tetragonal W4Mo3 (I4/mmm)
functional: PET-OMAD-S (machine-learned potential)
volume: 16 Å³ per atom

monoclinic Ti2CoCu (P21/m)
functional: LDA
volume: 13 Å³ per atom

orthorhombic IrSbS (Pmn21)
functional: PET-MAD-S 1.6 (machine-learned potential)
volume: 20 Å³ per atom
measured: IrSbS (Pca21): volume 18.23 Å³/atom (diffraction)

monoclinic CdZn4S4Te (Cm)
functional: Stillinger-Weber (force field)
volume: 23 Å³ per atom

R8 Si (R-3)
functional: PET-OMAD-S (machine-learned potential)
volume: 18 Å³ per atom
measured: Si (Fd-3m): volume 20.02 Å³/atom (300 K, diffraction)

orthorhombic PtNiGe2 (Pmn21)
functional: r2SCAN
volume: 15 Å³ per atom

beta-Ge3N4 (P63/m)
functional: PET-OMat-S+D3(BJ) (machine-learned potential)
volume: 12 Å³ per atom

AuCuSnBi (P3m1)
functional: r2SCAN
volume: 22 Å³ per atom

ScSnSe2I (I-4m2)
functional: PET-OMat-S (machine-learned potential)
volume: 34 Å³ per atom

cubic TaTi (Pm-3m)
functional: EAM (force field)
volume: 18 Å³ per atom

monoclinic LaAlNb2O8 (Cm)
functional: vdW-DF-C09
volume: 14 Å³ per atom

hexagonal CdTe (P63mc)
functional: PET-OMat-S (machine-learned potential)
volume: 36 Å³ per atom
measured: CdTe (F-43m): volume 34.01 Å³/atom (diffraction)